formula	space group	case	functional	remark	result	observed
NaLiSb2Se4	#25	+2% strain applied along the [001] axis	hybrid DFT (HSE06)	-	calculated smallest direct gap 0.571 eV	-
potassium tantalate	#221	relaxed from R3c	DFT-LDA	-	volume 12.3 Å³/atom	volume 12.69 Å³/atom (298 K, diffraction)
iron	#229	NM calculation	DFT (PBEsol)	-	density of states within about 0.4 eV of the Fermi level 2.801 states/eV per atom	-
HfSiC2	P63mc	-	DFT (PBE)	-	mean electron effective mass 0.50 m_e	-
NbVN2	#25	+0.75% equibiaxial strain in (001)	DFT (PBEsol)	-	lattice constant a 2.770 Å; lattice constant b 2.860 Å; lattice constant c 4.873 Å; density 7.393 g/cm³; mean distance to the nearest neighbour 2.121 Å; shortest distance from N to its first shell of neighbours 2.092 Å	-
wurtzite indium phosphide	#186	-	hybrid DFT (HSE06)	-	calculated smallest direct gap 1.288 eV	InP (P63mc): band gap 1.42 eV (nanostructure, 300 K, photoluminescence)
Cr4OTe3Cl4	Pmm2	-	DFT (r2SCAN)	-	net magnetic moment 1.07 μB/atom	-
TaMoS3Se	#156	biaxially strained by +1% in the (0001) plane, cell otherwise fixed	optB88-vdW	-	density of states within about 0.2 eV of the Fermi level 0.451 states/eV per atom	-
L12-ordered Fe3Pt	-	-	rSCAN	-	volume 13.1 Å³/atom	volume 14.49 Å³/atom (diffraction)
Cu2Sb	P4/nmm	-1.5% uniaxial strain along [110]	vdW-DF2	-	density of states within about 0.2 eV of the Fermi level 0.377 states/eV per atom	-
Ga2AlP2Sb	#156	same cell size and shape as Ga2AlP2As	DFT (PBE)	doubtful: the gap is so narrow that the bands may be crossed or inverted	calculated band gap 0.04 eV	-
PbHgS2	#115	-	DFT (r2SCAN)	doubtful	hole mass (harmonic mean over directions) 1.006 m_e	-
AlBN2	#160	-	SCAN	-	mean electron effective mass 0.42 m_e	-
SnGeO4	Cmmm	+4.5% uniaxial strain along [100], other dimensions held	PET-MAD-S 1.6 (machine-learned potential)	-	lowest optical phonon at the zone centre (negative if imaginary) 155.6 cm⁻¹	-
Al2Cu	P-3m1	+4.5% biaxial strain in the (11-20) plane	PET-OMat-S (machine-learned potential)	-	volume 15.4 Å³/atom	unstrained Al2Cu (I4/mcm): volume 14.96 Å³/atom (diffraction)
ordered Ga0.25Al0.75N	#115	-	MACE-MPA-0+D3(BJ) (machine-learned potential)	-	volume 10.7 Å³/atom	-